Calculated properties

HSE06@PBE run on Hf₂ZrSnO₈ [P1, no. 1] finished: calculated band gap = 5.25 eV
SevenNet-0 (machine-learned potential) run on C15 TaV2 [Fd-3m], Ti substituting for Ta, 1 in 8 finished: energy of substitution = 0.30 eV
LDA run on CoNi₂Si₆(1 0 0) [Immm, no. 71], 7.6 Å thick layer finished: workfunction = 5.09 eV
SCAN run on Hf2MoWO10 [Cm] (remark: doubtful: it includes the strain energy of another functional's geometry) finished: formation energy referenced to the Pm phases of HfWO₅ and HfMoO₅ = 0.662 meV per atom
GGA-PBEsol run on CrB-type NbB finished: V/N = 11.2 Å³/atom; vs lab value: volume = 11.39 Å³/atom (diffraction)
PBE0@PBE run on SnGe₂N₄(0 1 0) [P2₁/m, no. 11], 6.4 Å thick layer finished: valence band maximum below the vacuum level = 7.18 eV
GGA-PBE run on ordered Hf₀.₇₅Zr₀.₂₅ [P6̄m2, no. 187] finished: density of electronic states g(E) within roughly 0.2 eV on either side of the Fermi level = 0.838 states/eV per atom, avg. Fermi velocity v_F = 3.367 10⁵ m/s, Voigt–Reuss–Hill shear modulus = 52.10 GPa, E_Hill = 134.2 GPa, elastic stiffness constant C11 = 175.8 GPa, elastic stiffness constant C12 = 68.83 GPa
LDA run on Ca₂SnO₄(1 0 0) [Pbam, no. 55], 8.6 Å thick layer finished: specific surface energy = 1.90 J m⁻²